DFT results

Crystal & Symmetry & System & Method & Remark & Highest Γ-point phonon frequency [cm-1] & measured \\
\hline
AlS & P63/mmc, #194 & at a pressure of 1.5 GPa & HSE06+D3 & without LO-TO splitting & 519 & - \\
In4P3As & P3m1, #156 & - & PET-MAD-S 1.6 (machine-learned potential) & without LO-TO splitting & 327 & - \\
Sc2AuAl3 & R-3m & - & PBEsol & without LO-TO splitting & 452 & - \\
SnNb2O6 & C2/c, #15 & [100] axis strained uniaxially by -2.4% & PBEsol & without LO-TO splitting & 877 & - \\
GeF4 & I-43m, #217 & at a pressure of 2 GPa & PBEsol+D3 & without LO-TO splitting & 767 & - \\
lithium niobate-type MgTiO3 & - & - & r2SCAN & without LO-TO splitting & 797 & MgTiO3 (R-3): highest zone-centre phonon = 714 cm⁻¹ (powder, 293 K, Raman spectroscopy) \\
KLaHf2O6 & C2/m, #12 & - & r2SCAN & without LO-TO splitting & 774 & - \\
SnTi2S6 & C2/m, #12 & - & rVV10 & without LO-TO splitting & 365 & - \\
AgSbSe2 & Pnma & - & PBEsol & without LO-TO splitting & 212 & - \\
WNi8 & I4/mmm, #139 & - & r2SCAN & without LO-TO splitting & 297 & - \\
Ta2Si & I4/mcm, #140 & - & r2SCAN & without LO-TO splitting & 437 & - \\
Cs2SrSn2Se2S2 & C2/m & - & r2SCAN & without LO-TO splitting & 283 & - \\
MgIr2Ga & P4/mmm, #123 & - & PET-OMAD-S (machine-learned potential) & without LO-TO splitting & 354 & - \\
SnGe & C2/m, #12 & at a pressure of 2 GPa & PET-OMat-S (machine-learned potential) & without LO-TO splitting & 263 & - \\
TaSi5C6 & P3m1, #156 & - & PBEsol & without LO-TO splitting & 879 & - \\
Mg4Mn4Si3Ge & I4mm, #107 & - & r2SCAN & not the ground state; doubtful: the cells may be in different spin or electronic states, so their differences needn't come from the stated change; without LO-TO splitting & 356 & - \\
BaSiF6 & Fm-3m, #225 & +4.5% biaxial (001) strain at constant perpendicular cell length & r2SCAN+D3(BJ) & without LO-TO splitting & 695 & - \\
Ti4CN3 & Cmmm, #65 & - & r2SCAN & without LO-TO splitting & 691 & - \\
Cd3HgTe4 & Pm, #6 & - & SevenNet-l3i5 (machine-learned potential) & without LO-TO splitting & 139 & - \\
GaSb & - & ε_biax = +3% in the (110) plane & PBEsol & without LO-TO splitting & 210 & GaSb (F-43m): highest zone-centre phonon = 226 cm⁻¹ (by Raman scattering, on a bulk sample) \\
InSnSb & P3m1, #156 & - & HSE06 & without LO-TO splitting & 128 & - \\
NaIn3P2Te2 & P-4m2, #115 & - & PBEsol & without LO-TO splitting & 304 & - \\
NbAu4 & I4/m & - & HISS & without LO-TO splitting & 169 & - \\
Ga3AlPAs3 & Amm2, #38 & ε_biax = +1.5% in the (001) plane & r2SCAN & without LO-TO splitting & 371 & - \\